formula	space group	case	theory	result	measured
rhombohedral Ba2BiO6Ta	R-3	-	PBEsol	cell length a 6.088 Å; lattice constant c 14.65 Å; volumetric mass density 8.058 g/cm³; avg. NN distance r_NN 2.174 Å	-
LaNi2Si2	I4/mmm	-	PBEsol	cell length a 4.076 Å; lattice constant c 9.557 Å; volumetric mass density 6.536 g/cm³; avg. NN distance r_NN 2.488 Å	a = 4.112, c = 9.712 Å (polycrystal, Guinier powder X-ray diffraction)
monoclinic AlBrPRb	Cc	+1% biaxial strain in the (100) plane	PBEsol	cell length a 7.556 Å; cell parameter along the b axis 12.15 Å; lattice constant c 5.962 Å; volumetric mass density 2.945 g/cm³; avg. NN distance r_NN 2.657 Å; smallest first-neighbour distance of rubidium 3.513 Å	-
orthorhombic HfO4Zr	Cmmm	+3% uniaxial strain along [001]	PBE	cell length a 6.828 Å; cell parameter along the b axis 6.845 Å; lattice constant c 3.342 Å; volumetric mass density 7.095 g/cm³; avg. NN distance r_NN 2.098 Å; smallest first-neighbour distance of zirconium 2.110 Å	-
BiSb3Se2Te4	-	sheet, +0.8% uniaxial strain in its plane, at right angles to a shortest lattice vector	PBEsol	cell length a 4.167 Å; cell parameter along the b axis 7.298 Å; avg. NN distance r_NN 2.966 Å; thickness between the outermost atoms 7.066 Å; smallest first-neighbour distance of selenium 2.986 Å; largest Se–ligand distance in the first coordination shell 3.038 Å	-
fcc Ir	-	-	PBEsol	cell length a 3.829 Å; volumetric mass density 22.73 g/cm³; avg. NN distance r_NN 2.708 Å; d_min(Ir–any atom) 2.708 Å	a = 3.84 Å, density 22.6 g/cm³ (fcc, 298 K)
cubic S2Sn	Fd-3m	-	PBE+D3(BJ)	cell length a 10.34 Å; volumetric mass density 4.396 g/cm³; avg. NN distance r_NN 2.577 Å; d_min(Sn–any atom) 2.577 Å	S2Sn (α): density 4.5 g/cm³
tetragonal GeO10Zr4	I4/mmm	at 4 GPa	PBEsol	cell length a 3.532 Å; lattice constant c 25.00 Å; volumetric mass density 6.362 g/cm³; avg. NN distance r_NN 2.156 Å; smallest first-neighbour distance of oxygen 2.125 Å; largest O–ligand distance in the first coordination shell 2.539 Å	-
tetragonal AlCl2Pd3Zr2	I-4m2	at 1 GPa	PBE+D3(BJ)	cell length a 3.475 Å; lattice constant c 25.89 Å; volumetric mass density 6.369 g/cm³; avg. NN distance r_NN 2.580 Å; smallest first-neighbour distance of palladium 2.458 Å; largest Pd–ligand distance in the first coordination shell 2.741 Å	-
monoclinic C5Nb4Ti4	Cm	+3.6% biaxial strain in the (001) plane	PBEsol	cell length a 10.94 Å; cell parameter along the b axis 6.372 Å; lattice constant c 6.055 Å; volumetric mass density 6.075 g/cm³; avg. NN distance r_NN 2.138 Å; smallest first-neighbour distance of titanium 2.105 Å	-
monoclinic HfO2	P21/c	at 12 GPa	PBEsol	cell length a 4.933 Å; cell parameter along the b axis 5.148 Å; lattice constant c 5.028 Å; volumetric mass density 11.06 g/cm³; avg. NN distance r_NN 2.030 Å; smallest first-neighbour distance of oxygen 2.002 Å	HfO2 (P21/c): a = 5.117, b = 5.175, c = 5.291 Å (on the paper's own axes); HfO2 (monoclinic, baddeleyite type, P21/c) at ambient pressure: density 10.108 g/cm³ (298 K, X-ray density)
trigonal CsF6RbSn	P3m1	-	PBEsol	cell length a 6.180 Å; lattice constant c 4.911 Å; volumetric mass density 4.611 g/cm³; avg. NN distance r_NN 2.216 Å	-
cubic Ge3N4	I-43d	at 6 GPa	PBEsol	cell length a 6.739 Å; volumetric mass density 5.945 g/cm³; avg. NN distance r_NN 1.833 Å; smallest first-neighbour distance of germanium 1.833 Å; largest Ge–ligand distance in the first coordination shell 1.833 Å; relative volume change -2.998 %	Ge3N4 (phase not stated) at ambient pressure: density 5.24 g/cm³ (298 K)
orthorhombic Ge2PdPt2	Amm2	at 2.5 GPa	PBE	cell length a 7.687 Å; cell parameter along the b axis 3.403 Å; lattice constant c 12.40 Å; volumetric mass density 13.14 g/cm³; avg. NN distance r_NN 2.566 Å; mean bond length between the Pd site and its 10 nearest neighbours 2.750 Å	-
monoclinic KMoO8V2	C2/m	-	PBE+U	cell length a 9.753 Å; cell parameter along the b axis 5.652 Å; lattice constant c 7.551 Å; cell angle beta (conventional cell) 90.70 °	-
K5CuSb2	R-3m	-2.4% biaxial strain in the (0001) plane	PBEsol	cell length a 5.749 Å; lattice constant c 27.99 Å; volumetric mass density 3.126 g/cm³; avg. NN distance r_NN 3.087 Å; smallest first-neighbour distance of copper 2.469 Å; largest Cu–ligand distance in the first coordination shell 2.469 Å	-
NiIn2SnO6	P-6m2	-	PBEsol	cell length a 3.504 Å; lattice constant c 11.60 Å; volumetric mass density 6.770 g/cm³; avg. NN distance r_NN 2.001 Å; smallest first-neighbour distance of indium 2.155 Å; largest In–ligand distance in the first coordination shell 2.582 Å	-
OSn	-	2D form	PBEsol	cell length a 3.348 Å; avg. NN distance r_NN 2.131 Å; thickness between the outermost atoms 2.676 Å	-
orthorhombic Pt2Si3V	Pmc21	+1.2% biaxial strain in the (001) plane	r2SCAN	cell length a 3.516 Å; cell parameter along the b axis 9.203 Å; lattice constant c 5.388 Å; volumetric mass density 10.01 g/cm³; avg. NN distance r_NN 2.438 Å; smallest first-neighbour distance of silicon 2.385 Å	-
tetragonal O5V2	I4/mmm	at 5 GPa	r2SCAN	cell length a 4.921 Å; lattice constant c 8.519 Å; volumetric mass density 2.929 g/cm³; avg. NN distance r_NN 1.760 Å; smallest first-neighbour distance of oxygen 1.725 Å; largest O–ligand distance in the first coordination shell 1.786 Å	O5V2 (Pmmn) at ambient pressure: density 3.357 g/cm³
hexagonal AuCuSn2	P-6m2	-1.6% biaxial strain in the (0001) plane	PBE	cell length a 4.241 Å; lattice constant c 10.85 Å; volumetric mass density 9.783 g/cm³; avg. NN distance r_NN 2.688 Å; smallest first-neighbour distance of copper 2.506 Å; largest Cu–ligand distance in the first coordination shell 2.750 Å	-
rhombohedral CNNbZr	R3m	+2% uniaxial strain along [11-20]	PBEsol	cell length a 3.191 Å; lattice constant c 15.58 Å; volumetric mass density 7.531 g/cm³; avg. NN distance r_NN 2.229 Å; smallest first-neighbour distance of niobium 2.202 Å; largest Nb–ligand distance in the first coordination shell 2.269 Å	-
tetragonal Al2CoRu	P4/mmm	-3% uniaxial strain along [001]	PBEsol	cell length a 2.941 Å; lattice constant c 5.619 Å; volumetric mass density 7.309 g/cm³; avg. NN distance r_NN 2.499 Å; smallest first-neighbour distance of ruthenium 2.531 Å; largest Ru–ligand distance in the first coordination shell 2.531 Å	-
tetragonal PbSeSnTe	P4/mmm	+1.5% biaxial strain in the (001) plane	PBE	cell length a 4.549 Å; lattice constant c 6.289 Å; volumetric mass density 6.794 g/cm³; avg. NN distance r_NN 3.144 Å; smallest first-neighbour distance of tellurium 3.144 Å; largest Te–ligand distance in the first coordination shell 3.217 Å	-